Computed values

Crystal, Symmetry, Theory, Formation energy [eV atom⁻¹], measured
Ag2TiF8, P-3m1, r2SCAN, -2.31, -
Na2PbMgO4, P2/m, r2SCAN, -1.83, -
CoNi5Pd12, Cmmm, r2SCAN, -0.02, -
Sr2Au6SnSi, Pmmn, r2SCAN, -0.54, -
Ca2LaPaN4, P2/m, r2SCAN, -1.59, -
La5Al2Ge, I4/mcm, r2SCAN, -0.49, -
Na3AcPu2S6, C2/m, r2SCAN, -1.99, -
Cu2FeInS4, I-42m, r2SCAN, -0.57, -
TeSe2, R-3m, r2SCAN+rVV10, 0.04, -
ScNi5Zn7, Imm2, r2SCAN, -0.28, -
VCo3In2, P4/mmm, r2SCAN, 0.04, -
YNp5P6, C2/m, r2SCAN, -1.61, -
Cs3RbTe2, P-4m2, r2SCAN+rVV10, -1.22, -
Li2SrPuCl8, P2/m, r2SCAN+rVV10, -2.27, -
NbMnRu2, P4/mmm, r2SCAN, -0.29, -
CoPd12Sn3, P4/mmm, r2SCAN, -0.36, -
NaLaTe2O6, C2/c, r2SCAN, -1.96, -
LiCu2BP2O8(OH)2, P212121, r2SCAN, -1.89, -
Y2PtAg3, Pmm2, r2SCAN, -0.50, -
Y2SiO4Se, Pbcm, r2SCAN, -3.30, -
Cs4Fe3F10, Cmce, r2SCAN+U, -2.78, -
VNi14Ga, P4/mmm, r2SCAN, -0.10, -
CeRu4B4, I41/acd, r2SCAN, -0.56, -
C15 Laves phase GdRu2, Fd-3m, r2SCAN, -0.25, "GdRu2 (P63/mmc): formation enthalpy = -65.1 kJ/mol (powder, direct synthesis calorimetry)"